DFT results

We ran r2SCAN on Zr2P3S in P4mm and found that its cell volume per atom is 17 Å³/atom.
When S in P3221 is calculated with r²SCAN+rVV10, the cell volume per atom is 24 Å³/atom. Measurements on S (Fddd) find a volume of 26.15 Å³/atom (293 K, diffraction).
When C22H4F10N4O2 in P-1 is calculated with r²SCAN+rVV10, the cell volume per atom is 10 Å³/atom. Experiment gives C22H4F10N4O2 (P-1) a volume of 11.19 Å³/atom (205 K, diffraction).
We ran r2SCAN on TiTaMoRu in P4mm and found that its cell volume per atom is 16 Å³/atom.
When Sr2GaBi5 in I4mm is calculated with r²SCAN+rVV10, the cell volume per atom is 31 Å³/atom.
We ran r2SCAN on NbRh3Ga2 in P4/mmm and found that its cell volume per atom is 14 Å³/atom.
We ran r2SCAN on BaLa5Ag6 in Cmmm and found that its cell volume per atom is 29 Å³/atom.
When HgBrCl in P21/m is calculated with r²SCAN+rVV10, the cell volume per atom is 30 Å³/atom.
We ran r2SCAN on NiPd3Ga4 in R3 and found that its cell volume per atom is 14 Å³/atom.
When NaPuCl5 in C2/c is calculated with r²SCAN+U, the cell volume per atom is 28 Å³/atom.
When K3ScP2 in Ibam is calculated with r²SCAN+rVV10, the cell volume per atom is 31 Å³/atom.
When K4Sr2SnP4 in Cc is calculated with r²SCAN+rVV10, the cell volume per atom is 30 Å³/atom.